Simulation summary

Na2Mg2PAs [P4mm] was studied in PBEsol (remark: doubtful), where its average ε_∞ equals 7.537, its Tr(κ_L)/3 at room temperature equals 1.974 W m-1 K-1, its κ_L (⊥ c, 300 K) equals 2.296 W m-1 K-1, its c-axis κ_lat at room temperature equals 1.332 W m-1 K-1, its mean phonon thermal conductivity κ_ph at room temperature, excluding phonon-isotope scattering equals 1.997 W m-1 K-1 and its directionally averaged long-wavelength refractive index equals 2.745.
Within HSE06, ordered SrGe2Te2.5S0.5 [C2/m] is found to have a calculated lowest direct bandgap of 1.280 eV.
Within r2SCAN+D3(BJ)-ATM, YTi5Al4 [P4/mmm] is found to have a formation energy per atom of -0.26 eV atom⁻¹.
Ti3RhAl3Sn2 [P-62m] was studied in PET-OMat-S (machine-learned potential), where its formation energy per atom equals -0.41 eV atom⁻¹.
LiHfIrSn [F-43m] was studied in LDA, where its calculated lowest direct bandgap equals 2.208 eV.
KPt2P2 [I4/mmm] was studied in PET-MAD-S 1.6 (machine-learned potential), where its elastic tensor component C44 equals 9.49 GPa, its VRH Poisson's ratio equals 0.317, its polycrystalline longitudinal sound velocity equals 2.738 km/s, its transverse sound velocity v_t of the polycrystalline aggregate equals 1.417 km/s and its Debye temperature (elastic) equals 169.3 K.
BaCaBeSb2 [Cmc21] (at 2 GPa) was studied in N12 (remark: without LO-TO splitting), where its highest Γ-point phonon frequency equals 392 cm^-1.
Within r2SCAN, NiWO4 (nickel tungstate) [P2/c] (remark: not the ground state) is found to have a mean atomic volume of 10.6 Å³ per atom. As measured, NiWO4 (P2/c) has a volume of 10.65 Å³/atom (diffraction).